Simulation summary

Compound, Symmetry, System, measured, Method, Remark, Calculated band gap Eg [eV]
skutterudite As3Co, Im-3, -, "band gap = 0.18 eV (skutterudite, polycrystal, hot-pressed, resistivity)", LAK, -, 0.23
Cd2Sb2Sr, P-3m1, -, -, DFT-LDA, -, 0.00
NaV2O5, Pmmn, -, "optical gap = 0.9 eV (single crystal, 300 K, ellipsometry)", hybrid DFT (HSE06), -, 1.56
PS4Tl3, Pnma, geometry from r2SCAN plus rVV10 nonlocal correlation, "band gap = 2.0 eV (from S K emission and absorption edges, error 0.2 eV, X-ray emission and absorption)", r2SCAN0, -, 3.50
orthorhombic SiSe2, Ibam, -, SiSe2 (phase not stated): band gap = 2.4 eV, HSE06+D3, -, 2.45
chalcopyrite AgAlS2, -, structure from r2SCAN relaxation, "band gap = 3.13 eV (single crystal, room-temperature gap)", hybrid DFT (HSE06), -, 3.16
zircon-type O4PY, -, structure from r2SCAN relaxation, "optical gap = 8.55 eV (powder, 7 K, exciton peak in VUV luminescence excitation spectrum)", PBE0, -, 8.60
K2O5Si2, Cc, -, -, r2SCAN+D4, -, 5.15
zinc-blende AlAs, F-43m, -, band gap = 2.16 eV, MS2, -, 1.81
Cs3Nb2AsSe11, Cc, -, -, HSE06+D3, -, 1.93
Sm2Mn3Sb4S12, C2/m, -, optical gap = 1.5 eV, optB88-vdW, 4f levels left out, 0.81
γ-N4Sn3, -, structure from r2SCAN relaxation, "band gap = 1.55 eV (γ, spinel)", hybrid DFT (HSE06), -, 1.64
3C-GaP, -, structure from r2SCAN relaxation, band gap = 2.2 eV (p-type), DD-r2SCANH with spin-orbit coupling, -, 2.33
gamma-Si3N4, Fd-3m, -, band gap = 4.8 eV (c (cubic)), PBE0, -, 5.54
Ba2GaSe4, P21/c, on the r2SCAN+rVV10 structure, band gap = 1.63 eV (UV/vis/NIR diffuse reflectance), PBEsol-1/2, -, 1.44
chalcopyrite CuInSe2, I-42d, -, band gap = 1.01 eV, r2SCAN0, -, 1.76
Br5Pb2Rb, I4/mcm, geometry from r2SCAN plus rVV10 nonlocal correlation, "optical gap = 3.51 eV (tetragonal layered, powder, optical absorption spectroscopy)", HSE06 with spin-orbit coupling, -, 3.22
α-H2Mg, -, structure from r2SCAN relaxation, -, QSGW, -, 7.39
KSb5S8, Pc, -, optical gap = 1.82 eV (crystalline), r2SCANh, -, 2.39
orthorhombic BiO4Ta, -, structure from r2SCAN relaxation, BiO4Ta (phase not stated): band gap = 2.7 eV, G0W0@r2SCAN, -, 4.66
S4TaTl3, I-43m, -, band gap = 2.7 eV (optical absorption edge), LAK, -, 2.99
BiO8Se2V, P2_1/c, -, -, DFT (PBE), it relaxed far from the starting structure, 2.55
orthorhombic As2BaZn2, -, -, "As2BaZn2 (tetragonal ThCr2Si2-type (beta), I4/mmm): band gap = 0.23 eV (ceramic, four-probe dc conductivity)", HSEsol, -, 0.68
AlO(OH), Pmn21, -, -, B3LYP, -, 7.94